Calculated properties

Calculations on ErHf3N4 (Pm-3m, #221) with DFT (r2SCAN) (remark: 4f moments left out) yield a magnetic moment of 0.00 Bohr magnetons per atom.
With DFT (r2SCAN), we obtain for a neutral O vacancy (V(O)) in orthorhombic lanthanum iron oxide (O-rich growth conditions) a formation energy E_f of 4.92 eV.
Calculations on the (0001) surface plane of Ca2CuZn2P3 (P6_3/mmc, #194) with r²SCAN+rVV10 yield a γ_surf of 0.74 J/m^2.
Calculations on the (22-1) surface plane of HgZn2Se3 (Cc, #9) with r²SCAN+rVV10 yield a γ_surf of 0.56 J/m^2.
Calculations on the (010) surface plane of BaAlH5 (Pna2_1, #33) with DFT (r2SCAN) yield a semilocal electron affinity χ = E_vac − EC of 1.60 eV and a semilocal ionization energy of 4.78 eV.
Calculations on substitutional Rh on the vanadium site (Rh(V)) in Ta9VO25 (I-4, #82) with the study of a defect (r²SCAN, against HSE06's band edges) yield a defect formation energy at mid-gap under the most favorable growth conditions of 2.93 eV.
Calculations on Cs2Sr3Cl8 (C2/m, #12) with DFT (r2SCAN) yield an optical permittivity ε_opt of 2.28.
Calculations on Dy5Se4 (R-3m, #166) with r²SCAN+rVV10 (remark: 4f moments left out) yield a magnetic moment of 0.00 Bohr magnetons per atom.
With r²SCAN+rVV10, we obtain for the (101) surface of Na4PbO4 (P-1) an ionisation energy of 4.75 eV.
With G0W0 from HSE06, with spin-orbit coupling where it matters, at 300 K, we obtain for In2GeSe (I-42d, #122) (start: HSE06, carriers: electrons) a DOS mass of electrons mde from G0W0 quasiparticle bands of 0.04 mₑ.
Calculations on NaCeFe4As4 (P4/mmm, #123) with DFT (r2SCAN) yield a ρ_calc of 6.01 g/cm³, a formation energy with respect to competing phases of 32 meV/atom, an E_coh per atom of 4.01 eV atom⁻¹ and a DOS at the Fermi level of 0.27 per eV per atom.
With r²SCAN+rVV10, we obtain for Cs4InI5 (I4, #79) a G of 4 GPa and a Young modulus of 11 GPa.
With DFT (r2SCAN), we obtain for the (102) surface plane of Ag2HgSiSe4 (I-42m, #121) a γ_surf of 0.30 J/m^2.
With the study of doping limits (r²SCAN+rVV10, against HSE06's band edges), we obtain for Cd3Te2Se (Cc, #9) an n-type dopability limit below the conduction-band minimum (CBM) of -0.50 eV and a VBM-referenced Fermi energy at the hole-doping limit of -0.19 eV.
With DFT (r2SCAN), we obtain for In4GeSb2Te (I-42m, #121) a magnetic moment of 0.00 Bohr magnetons per atom.
Calculations on B20 RuGe (P2_13, #198) with evGW0 from r²SCAN yield an evGW0 direct band gap of 0.44 eV. Experiment gives RuGe (P213) a band gap of 0.15 eV (B20 cubic, ceramic, electrical resistivity).
Calculations on the (001) surface plane of Zr3TiO8 (I-42m, #121) with DFT (r2SCAN) yield a H2 adsorption energy ΔE_ads in the molecular state from r2SCAN of -0.09 eV.
With DFT (r2SCAN), we obtain for Pt3Tl2 (P63/mmc) a ρ_calc of 16.80 g/cm³, a formation energy with respect to competing phases of -7 meV/atom, an E_coh per atom of 4.40 eV atom⁻¹ and a DOS at the Fermi level of 0.10 per eV per atom.
With DFT (r2SCAN), we obtain for the (10-11) surface of YRh5 (P6/mmm) a γ_surf of 1.98 J/m^2.
Calculations on thenardite-type cadmium orthosilicate with hybrid DFT (HSE06) yield a calculated Eg of 3.25 eV.
With r²SCAN+rVV10, we obtain for NaGa4 (I4/mmm) a ρ_calc of 5.19 g/cm³, a formation energy with respect to competing phases of -37 meV/atom, an E_coh per atom of 2.84 eV atom⁻¹ and a DOS at the Fermi level of 0.17 per eV per atom.
Calculations on LiIrO3 (R3c, #161) with DFT (r2SCAN) yield an E_f of -1.26 eV atom⁻¹.
Calculations on the (111) surface plane of C15 ZrW2 with DFT (PBEsol) yield a γ_surf of 3.33 J/m^2.
Calculations on the (011) surface of K3PdHg2 (Immm) with DFT (r2SCAN) (remark: perhaps lowered by a distortion) yield a γ_surf of 0.12 J/m^2.
With r²SCAN+rVV10, we obtain for the (1-10) surface plane of CNSOF5 (P-1, #2) a γ_surf of 0.11 J/m^2.
With DFT (r2SCAN), we obtain for MnPt5 (Cmmm, #65) an E_form of the lowest-energy stoichiometric antisite pair of 0.74 eV.
Calculations on the (102) surface plane of AgHg2BSe4 (I-42m, #121) with r²SCAN+rVV10 yield a γ_surf of 0.34 J/m^2.
With r²SCAN+rVV10, we obtain for CaPbTe2 (P4/mmm) a ρ_calc of 6.27 g/cm³, a formation energy with respect to competing phases of 8 meV/atom and an E_coh per atom of 3.78 eV atom⁻¹.
With DFT (r2SCAN), we obtain for Ti3AlH (Pm-3m, #221) (treated as non-magnetic) an E_f of -0.41 eV atom⁻¹.
With DFT (r2SCAN), we obtain for the (10-1) surface plane of Fe7Al12 (P-1, #2) an E_vac − EF of 4.10 eV.
With DFT (r2SCAN), we obtain for the (0001) surface plane of PbMgO3 (R-3, #148) (against: InP) (remark: about 0.5 eV more on a face of like energy) a semilocal ionization energy of 6.36 eV and a semilocal electron affinity χ = E_vac − EC of 4.82 eV.
Calculations on the (110) surface plane of Mn3Fe (Pmmm, #47) with DFT (r2SCAN) yield a r²SCAN adsorption energy of H of -0.903 eV, a r²SCAN adsorption energy of CO of -1.59 eV and a r2SCAN adsorption energy of H relative to that of CO of 0.69 eV.